Simulation summary

Ba2Hf2ZrO8 (space group #12) | DFT (PBEsol) | volume: 16.1 Å³/atom
BaPb2Te3 (space group #164), +1% (0001) biaxial strain | AM05 | volume: 37.0 Å³/atom
PdCu (space group R-3m), at 6 GPa | MEAM (force field) | volume: 12.6 Å³/atom; vs expt.: PdCu (Pm-3m) at ambient pressure: volume = 13.34 Å³/atom (diffraction)
YP5 (space group #11) | DFT (PBEsol) | volume: 19.5 Å³/atom
Zr2PdSi2 (space group #127) | DFT (PBEsol) | volume: 16.6 Å³/atom
Rh3IrAl4 (space group P4/mmm), -2% biaxial strain in the (110) plane | r2SCAN meta-GGA | volume: 12.9 Å³/atom
Ta2N (space group #162), +2.4% uniaxial deformation along [1-100] | HSE12 | volume: 13.3 Å³/atom
Ba6Bi3N2 (space group #139), -1% uniaxial deformation along [110] | PET-MAD-S 1.6 (machine-learned potential) | volume: 37.3 Å³/atom
Y3C (space group #166), under 1 GPa | DFT (PBEsol) | volume: 24.1 Å³/atom
BaBe2NiB2O6F2 (space group #147) | DFT (PBEsol) | volume: 9.8 Å³/atom
Pt2NiGa (space group P4/mmm) | r2SCAN meta-GGA | volume: 13.8 Å³/atom
alpha-Zn2V2O7 | PET-OMat-S (machine-learned potential) | volume: 14.1 Å³/atom; vs expt.: Zn2V2O7 (C2/m): volume = 12.71 Å³/atom (diffraction)